Calculated properties

PET-OMat-S (machine-learned potential) predicts that hexagonal NbCrAlC [#187] has an E_form of -0.31 eV per atom.
DFT-PBE gives monoclinic SrWO4 [#15] a computed maximum bandgap in the neighbourhood of the Fermi energy of 4.275 eV and a computed energy of the lowest unoccupied state relative to the highest occupied state of 4.275 eV.
GFN1-xTB (tight binding) predicts that orthorhombic ordered AgCl0.6Br0.4 [#71] has a transverse elastic wave velocity in the polycrystal of 1.200 km s⁻¹ and a Debye temperature from elastic constants of 142.7 K.
hybrid DFT (HSE06) predicts that an atomically thin sheet of I-Cu2WS4 (number of layers: 3) has a computed min. direct gap of 2.789 eV.
DFT (LDA) predicts that a (110)-oriented surface of fcc Au (13.2 Å thick) has a N(E) within ~0.2 eV of EF of 0.328 states/eV per atom.
DFT-PBE gives a (010) film of TiPtSi2 (about 9 Å thick (on the ordered crystal's own axes), with Al for the outermost Si) a mean NN distance of 2.447 angstrom, a thickness between the outermost atoms of 9.226 angstrom and a distance from a substituted site to the nearest host atom in the film of 2.557 angstrom.
DFT-PBE predicts that a (001)-oriented surface of orthorhombic NiSi [#59] (9.4 Å thick) has a mean NN distance of 2.303 angstrom, a distance between the top and bottom atomic planes of the slab of 7.721 angstrom and a closest atom–atom distance of 2.265 angstrom.
DFT-PBE predicts that a (001)-oriented surface of tetragonal Ti2Ag [#139] (11.9 Å thick) has a surface formation energy of 2.76 J m⁻².
SevenNet-l3i5 (machine-learned potential) predicts that a neutral Re vacancy (site 1 of 3) in Re7B3 [P63mc] (40-atom cell, Re-rich) has a defect formation energy of 2.12 eV.
DFT-PBEsol predicts that rhombohedral ordered Si2.5Ge0.5N4 [#166] has a ρ of 4.498 g/cm3, a mean NN distance of 1.817 angstrom, an a of 5.528 angstrom, a cell parameter along the c axis of 13.61 angstrom, a mean Si–neighbor distance (4 nearest neighbors) of 1.845 angstrom and a mean Ge–neighbor distance (4 nearest neighbors) of 1.952 angstrom.
hybrid DFT (HSE06) gives Cl substituting for Se (next to 3 Li) in LiNa2CuSe2 [P-6m2] (12.5% Cl) (remark: doubtful) a total spin moment ms of the cell of 0.499 μ_B and a highest spin magnetic moment among all atomic sites of 0.019 μ_B.
DFT-PBEsol predicts that neutral H in an interstitial position (H_i) in rhombohedral B2CS [#160] (28 atoms per supercell) has a greatest distance moved by any host atom of 0.531 angstrom.
DFT-PBE predicts that trigonal Hf2TiN3 [#164] has a N(E) within ~0.4 eV of EF of 0.345 states/eV per atom.
Stillinger-Weber (force field) gives sphalerite-type CdSe an average volume per atom of 27.7 Å³/atom. Experimentally, CdSe (P63mc) has a volume of 28.05 Å³/atom (diffraction).
PBE0@PBE predicts that an atomically thin sheet of orthorhombic InBr [#63] (number of layers: 3) has a computed min. direct gap of 2.734 eV. Experiment gives bulk InBr (Cmcm) a smallest direct gap of 2.33 eV (2 K, polarised reflection).
DFT (LDA) predicts that a sheet of tetradymite-type Sb2SeTe2 [R-3m] (3 layers) has an EA of 4.73 eV.
TPSS gives a W-on-Zr substitution (W_Zr) in tetragonal Zr2TaC2N [#139] (substitution level 1/10) (remark: doubtful: it includes the strain energy of another functional's geometry) a substitution energy of 2.45 eV.
DFT (r2SCAN) predicts that a (001)-oriented surface of monoclinic NiFe [#12] (4.3 Å thick) (remark: doubtful: it includes the strain energy of another functional's geometry) has a surface formation energy of 2.47 J m⁻².
PBE+D4 predicts that a (100)-oriented surface of tetragonal ordered ZnS0.4Se0.6 [#119] (4.0 Å thick) has a computed band gap Eg of 2.60 eV. When ZnS0.4Se0.6 (alloy, F-43m) is measured, the band gap is 2.83 eV (film, optical transmittance).
WC gives a (100)-oriented surface of orthorhombic BiSbSe3 [#62] (11.6 Å thick) an EA of 4.31 eV.
AM05 gives monoclinic Ge2BiSbSe5 [#8] (remark: doubtful: the gap is so narrow that the bands may be inverted) a hole conductivity effective mass (directional harmonic mean) of 0.261 m_0.
DFT (LDA) gives a (100)-oriented surface of tetragonal YOF [#129] (9.5 Å thick) an ionization potential of 5.22 eV.
DFT-PBE gives a (100)-oriented surface of tetragonal CsPbBr3 [#140] (11.9 Å thick) (remark: doubtful: it includes the strain energy of another functional's geometry) a surface formation energy of 0.13 J m⁻².
DFT-PBE predicts that tetragonal ordered Cs0.5Li0.5Cl [#129] has an E_form of -1.94 eV per atom.